Calculated properties

[HSE06] Ca2PdH4 (I4/mmm), Ag substituting for Pd, 1 in 5: computed largest energy gap near the Fermi level = 0.773 eV, computed electronic gap between occupied and empty levels = 0.000 eV
[PBEsol] (010) La6GeSe5 surface (C2/m), 19.3 Å film: near-Fermi-level density of states (DOS, window half-width ≈ 0.2 eV) = 0.503 states/eV per atom
[HSE06] In2Ga5P2As5 (Imm2), neutral vacant As site (site 5 of 5), 28-atom cell: computed largest energy gap near the Fermi level = 0.224 eV, computed electronic gap between occupied and empty levels = 0.000 eV
[PBEsol] Al2AsSb (R-3m), (010) surface, 9.5 Å film: workfunction = 4.3 eV
[HSE06] BaAs2Te2Se6 (P-1): computed band gap = 1.3 eV
[HISS] (010) Cd4HgS4Se surface (Cm), 4.2 Å film: E_vac − E_VBM = 6.7 eV
[r²SCAN+D3(BJ)-ATM] Hf4PdCu (P4/mmm), (110) surface, 11.2 Å film: γ_surf = 2.2 J/m^2
[r2SCAN] K2SCl6 (C2/m), (110) surface, 11.1 Å film: γ_surf = 0.1 J/m^2
[HISS] (100) LaVO4 surface (P4/nbm), 5.7 Å film: computed band gap = 5.7 eV; vs experiment: bulk LaVO4 (monoclinic monazite, P21/c): band gap = 3.5 eV (powder)
[r2SCAN] K2TeBr4I2 (I4/m), Se substitutional on Te, 1 in 4: ΔE_sub = 1.2 eV
[PET-MAD-S 1.6+D3(BJ) (machine-learned potential)] CdSnAsSb (Cc): cell volume per atom = 31 Å³/atom
[r2SCAN] Sn2Si5C4Ge3 (P1), neutral vacant Si site (site 2 of 5), 28-atom cell: near-Fermi-level density of states (DOS, window half-width ≈ 0.4 eV) = 0.119 states/eV per atom
[HSE06] ZnGa2SSe3 (P1), Li substituting for Zn, 1 in 5 (remark: doubtful: a missing or small moment may come from starting with too little spin, or none): computed largest energy gap near the Fermi level = 2.727 eV, computed electronic gap between occupied and empty levels = 0.000 eV
[PBEsol] CrCo3 (Pm-3m), Mn substituting for Cr, 1 in 8: near-Fermi-level density of states (DOS, window half-width ≈ 0.4 eV) = 1.268 states/eV per atom, total spin moment m_s of the cell = 0.038 μ_B, maximum local spin moment = 2.422 μ_B
[HSE06] Ba2Au3Ga4Ge (C222), Si substitutional on Ga (site 2 of 3), 1 in 12: near-Fermi-level density of states (DOS, window half-width ≈ 0.4 eV) = 0.402 states/eV per atom
[HISS] (110) VPd surface (Pnma), 3.9 Å film: workfunction = 4.3 eV
[r2SCAN] Sc2Ni2Pd2ZnCd (P-4m2): lattice parameter along the a axis = 4.352 Å, lattice parameter c = 6.531 Å, density = 8.025 g/cm³, average nearest-neighbour interatomic distance = 2.694 Å, average bond length from Ni to its 12 closest atoms = 2.840 Å
[TM] (001) ScGaO3 surface (C2/c), 10.6 Å film: E_vac − E_VBM = 6.3 eV
[r²SCAN+D3(BJ)] Cd4ZnSe5 (R3m), (11-20) surface, 6.3 Å film (remark: doubtful: it includes the strain energy of another functional's geometry): γ_surf = 0.5 J/m^2
[AM05] FeTi2O5 (P-1): maximum local spin moment = 3.556 μ_B
[r2SCAN] Al7As5Sb2 (Imm2): enthalpy of formation = -0.5 eV/atom
[PBEsol] Ca2Pd6Sb3 (P-62m) (remark: without LO-TO splitting): highest-frequency Γ mode without LO–TO splitting = 224 cm-1
[SCAN0] Sr3MgV2O9 (P-3m1): computed largest energy gap near the Fermi level = 3.550 eV, computed electronic gap between occupied and empty levels = 3.550 eV
[HSE06] Pd2AuCu3 (P4/mmm), (110) surface, 4.3 Å film: near-Fermi-level density of states (DOS, window half-width ≈ 0.2 eV) = 0.204 states/eV per atom